Computed values

1. FeCo2Si [P4/mmm]: DFT (PBEsol) formation energy -0.36 eV/atom; vs observed: FeCo2Si (Fm-3m): formation enthalpy -154 kJ/mol (powder, 298 K, high-temperature direct synthesis calorimetry)
2. SnGa4O7 [Pc]: DFT (r2SCAN) calculated smallest direct gap 2.696 eV
3. TiNb6In [Amm2]: DFT (r2SCAN) volume 18.3 Å³/atom
4. zirconium chromium germanide (ZrCrGe) [No. 139]: DFT (r2SCAN) (remark: not the ground state; doubtful) density 7.355 g/cm³, mean distance to the nearest neighbour 2.604 Å, lattice constant a 3.754 Å, lattice constant c 13.83 Å, mean distance from the Cr site to its 8 nearest neighbours 2.600 Å
5. Ti-Ru compound Ti3Ru [No. 225]: MN15-L (remark: doubtful) net magnetic moment 0.93 μB/atom
6. B2GaSb3 [No. 44]: CAM-B3LYP calculated smallest direct gap 3.820 eV
7. strontium aluminum niobate [No. 225], +3.6% uniaxial strain along [111]: DFT (LDA) (remark: doubtful: the result may have an error that comes from the set-up or the analysis) hole mass (harmonic mean over directions) 1.179 m_e
8. Ag2CdSiS2Se2 [C2], +1.6% biaxial strain in the (001) plane: DFT (r2SCAN) mean electron effective mass 0.17 m_e